LiNbO₃ in Pnma, No. 62 by r2SCAN shifted to the HSE06 gap => n (E ∥ a, λ = 589 nm) 2.42, refractive index at 589 nm for light polarized along b 2.38, real part of the refractive index for E ∥ c at 589 nm 2.37; vs expt.: LiNbO3 (R3c): refractive index = 2.288 (in the basal plane), refractive index = 2.21 (at 600 nm, along c, 298 K)
AgPbICl2 in P21/m by r2SCAN shifted to the HSE06 gap+SOC => refractive index at 589 nm nearly normal to the ab plane 2.31, n(589 nm) at 7° from the a axis 2.42, refractive index at 589 nm for light polarized along b 2.45
C₁₁H₁₃N₃O₈ in P1̄, No. 2 by r2SCAN+rVV10 shifted to the HSE06 gap => n at 589 nm along the indicatrix axis 24° from the crystallographic c axis 1.50, n(589 nm) at 55° from the a axis 1.73, n(589 nm) at 40° from the b axis 1.79
CaSe₄Y₂ in Cmcm, No. 63 by r2SCAN+rVV10 shifted to the HSE06 gap => n (E ∥ a, λ = 589 nm) 2.76, refractive index at 589 nm for light polarized along b 2.75, real part of the refractive index for E ∥ c at 589 nm 2.67
GeKLuS₄ in P2₁, No. 4 by r2SCAN+rVV10 shifted to the HSE06 gap => refractive index at 589 nm nearly normal to the ab plane 2.23, refractive index at 589 nm for light polarized along b 2.31, n(589 nm) at 3° from the a axis 2.37
La₂PuTe₆Tl₃ in C2/m, No. 12 by r2SCAN+rVV10 shifted to the HSE06 gap => refractive index at 589 nm nearly normal to the ab plane 3.08, n(589 nm) at 8° from the a axis 3.21, refractive index at 589 nm for light polarized along b 3.22
BiMgCoO5 in P21/c by r2SCAN+U shifted to the HSE06 gap => refractive index at 589 nm nearly normal to the bc plane 2.16, n at 589 nm along the indicatrix axis 6° from the crystallographic c axis 2.35, refractive index at 589 nm for light polarized along b 2.48
Ce₂Li₃Se₆Ti in C2/m, No. 12 by r2SCAN shifted to the HSE06 gap => n at 589 nm along the indicatrix axis 32° from the crystallographic c axis 2.36, refractive index at 589 nm for light polarized along b 2.51, n(589 nm) at 43° from the a axis 2.54
Cd(SeH)Br in C2/m by r2SCAN+rVV10 shifted to the HSE06 gap => n(589 nm) at 6° from the a axis 1.98, refractive index at 589 nm nearly normal to the ab plane 2.10, refractive index at 589 nm for light polarized along b 2.13
BaO₆PbSi₂ in Cmcm, No. 63 by r2SCAN shifted to the HSE06 gap+SOC => n (E ∥ a, λ = 589 nm) 1.82, refractive index at 589 nm for light polarized along b 1.78, real part of the refractive index for E ∥ c at 589 nm 1.82
Ag2CdSiO4 in I-4 by r2SCAN shifted to the HSE06 gap => ordinary refractive index at 589 nm 2.10, real part of the refractive index for E ∥ c at 589 nm 2.08
BaMg(SeO4)2 in R-3 by r2SCAN shifted to the HSE06 gap => ordinary refractive index at 589 nm 1.77, real part of the refractive index for E ∥ c at 589 nm 1.72